Computed values

Task: estimate the HSE result for Au2Ni3Y in No. 191 (lattice fixed to that of YNi3Cu2).
Answer: net moment 0.3 μB/atom

Q: What does r²SCAN+rVV10 give for Ga2Fe2Rh3Co in No. 69?
A: The net moment is 1.2 μB/atom.

Task: estimate the HISS result for ZnCuNiZr in No. 216 (lattice fixed to that of TiNiCuZn).
Answer: net moment 0.1 μB/atom

Q: What does r²SCAN give for Mn2CoGa in F-43m (+2.4% biaxial strain in the (111) plane)?
A: The net moment is 2.0 μB/atom.
As measured, unstrained Mn2CoGa (F-43m) has a saturation moment per atom of 0.495 μB (polycrystal, 5 K, SQUID).

Q: What does TASK give for Mn2GeTe4 in No. 121?
A: The net moment is 0.0 μB/atom.

Task: estimate the HSE result for VTe2 in No. 164.
Answer: net moment 0.5 μB/atom

Task: estimate the r²SCAN result for NdCsO2 in No. 166.
Answer: net moment 0.8 μB/atom

Task: estimate the WC result for CuPt2Fe in No. 123.
Answer: net moment 0.9 μB/atom

Q: What does rev-vdW-DF2+SOC give for MnCo2Ge in Fm-3m (+0.8% uniaxial strain along [111])?
A: The net moment is 1.2 μB/atom.
When unstrained MnCo2Ge (Fm-3m) is measured, the saturation moment per atom is 1.25 μB (polycrystal, 4.2 K, magnetisation at 70 kOe).

Task: estimate the r²SCAN+rVV10 result for InGeCrF6 in No. 143 (remark: doubtful).
Answer: net moment 0.3 μB/atom

Q: What does GGA-PBEsol give for GaVO3 in No. 148?
A: The net moment is 0.4 μB/atom.

Q: What does optB86b-vdW give for WVSe2Te2 in No. 156 (lattice fixed to that of TaWSe2Te2)?
A: The net moment is 0.1 μB/atom.

Task: estimate the N12 result for Ni5Cr in No. 65.
Answer: net moment 0.3 μB/atom

Task: estimate the TM result for HfNiZn2 in F-43m (on the lattice of HfPdZn2).
Answer: net moment 0.0 μB/atom

Task: estimate the HSE result for TiMoS2Te2 in P-6m2.
Answer: net moment 0.0 μB/atom

Q: What does HSE give for Ag5Fe4 in No. 139 (lattice fixed to that of Fe4Pt5)?
A: The net moment is 1.3 μB/atom.

Q: What does GGA-PBEsol give for TiTa4C2N3 in No. 156?
A: The net moment is 0.1 μB/atom.

Task: estimate the vdW-DF2 result for CoV in Pm-3m.
Answer: net moment 0.9 μB/atom

Task: estimate the DFT-LDA result for PbTi3B in No. 221 (lattice fixed to that of Ti3GaB).
Answer: net moment 0.0 μB/atom

Q: What does r²SCAN give for CoCu5 in Cmmm (on the lattice of PdCu5)?
A: The net moment is 0.3 μB/atom.

Q: What does HISS give for CrS2 in No. 205?
A: The net moment is 0.7 μB/atom.

Q: What does GGA-PBEsol give for Cr2MoRh9 in P-3m1?
A: The net moment is 0.2 μB/atom.

Q: What does HISS give for full-Heusler GaMnCo2?
A: The net moment is 1.9 μB/atom.
Measurements on GaMnCo2 (Fm-3m) find a saturation moment per atom of 1.012 μB (L21 full Heusler (Cu2MnAl type), magnetometry).

Task: estimate the AM05 result for MnNa3H6 in No. 148.
Answer: net moment 0.2 μB/atom